Ge3Si2C (P3m1), -1% biaxial strain in the (10-10) plane / DFT (PBEsol) / atomic volume: 17.8 Å3/atom
InSSbSe2 (No. 156) / DFT-LDA / atomic volume: 23.9 Å3/atom
Se2Sr (No. 58) / PET-OMAD-S (machine-learned potential) / atomic volume: 32.4 Å3/atom
GaKPbS4 (No. 82) / r2SCAN meta-GGA / atomic volume: 29.7 Å3/atom
AlAu2Mg (No. 225) / revTPSS / atomic volume: 16.5 Å3/atom
GeSc6Se4Sn (No. 12) / r2SCAN meta-GGA / atomic volume: 21.5 Å3/atom
CoCu4S7Sn2 (No. 5) / HSE06 hybrid DFT (remark: not the ground state) / atomic volume: 20.1 Å3/atom
TiZnIn (P63/mmc) / r2SCAN+D3(BJ)-ATM / atomic volume: 17.3 Å3/atom
tetragonal yttrium disilicide / r2SCAN-L / atomic volume: 19.1 Å3/atom [experiment: YSi2 (P6/mmm): volume 17.53 Å³/atom (diffraction)]
AuCu7 (No. 187) / DFT (PBEsol) / atomic volume: 12.2 Å3/atom
Al4Cr3 (No. 139), (001) biaxial strain, ε = -1.6% / SCAN / atomic volume: 13.1 Å3/atom
Co2FeGa (No. 225) / PET-OMat-S (machine-learned potential) / atomic volume: 11.7 Å3/atom [experiment: volume 11.80 Å³/atom (diffraction)]
FrAg2CuS2 (C2/m) / GAM / atomic volume: 34.1 Å3/atom
Ge3Ti4V (No. 140) / DFT (PBEsol) / atomic volume: 15.0 Å3/atom
Bi2CN2O2 (P-3m1), -2.4% biaxial strain in the (10-10) plane / BEEF-vdW / atomic volume: 15.9 Å3/atom
B2 RuTa (No. 221) / PET-OMat-S (machine-learned potential) / atomic volume: 15.9 Å3/atom [experiment: volume 16.19 Å³/atom (diffraction)]
AlAs4Ga5N2 (No. 8), -1.5% [001] uniaxial strain / PET-OMAD-S (machine-learned potential) / atomic volume: 18.1 Å3/atom
Al2N4ScY (No. 65), at p = 6 GPa / HSE06 hybrid DFT / atomic volume: 10.6 Å3/atom
Al3Hf4Ti (No. 69), (001) biaxial strain, ε = +3% / DFT (PBEsol) / atomic volume: 19.1 Å3/atom
AlAs2Ga2P (No. 44), (010) biaxial strain, ε = -1% / GFN1-xTB (tight binding) / atomic volume: 22.5 Å3/atom
FeGe2Lu (No. 63), (001) biaxial strain, ε = -4.5% / HSE06 hybrid DFT / atomic volume: 16.7 Å3/atom
H3LiO2 (No. 12), (001) biaxial strain, ε = -0.75% / rev-vdW-DF2 / atomic volume: 7.5 Å3/atom [experiment: unstrained H3LiO2 (C2/m): volume 7.59 Å³/atom (diffraction)]
Ta2Ni3 (P4/nmm), +1% biaxial strain in the (001) plane / DFT (PBEsol) / atomic volume: 13.4 Å3/atom
Ga4Al4Te3SeS4 (P3m1), -4.5% uniaxial strain along [11-20] / rev-vdW-DF2 / atomic volume: 25.0 Å3/atom
S4TeZr (No. 10) / vdW-DF-cx / atomic volume: 23.1 Å3/atom
CoSi2Ti2 (No. 12) / PET-OMat-S (machine-learned potential) / atomic volume: 13.9 Å3/atom
HfIn2Pd12Zr (No. 139) / HSE06 hybrid DFT / atomic volume: 16.0 Å3/atom
AgCaPb2Pd (No. 119) / DFT (PBEsol) / atomic volume: 25.1 Å3/atom
2H-molybdenum(IV) telluride, (11-20) biaxial strain, ε = -0.75% / r2SCAN+rVV10 / atomic volume: 25.4 Å3/atom [experiment: unstrained MoTe2 (P63/mmc): volume 24.96 Å³/atom (diffraction)]
CrMo6Ti (No. 65) / r2SCAN meta-GGA / atomic volume: 15.1 Å3/atom
SbSO (I4/mmm) / DFT (PBEsol) / atomic volume: 17.0 Å3/atom
Ga4Sb2SnTe (No. 42), (001) biaxial strain, ε = +1.6% / MACE-MPA-0 (machine-learned potential) / atomic volume: 30.6 Å3/atom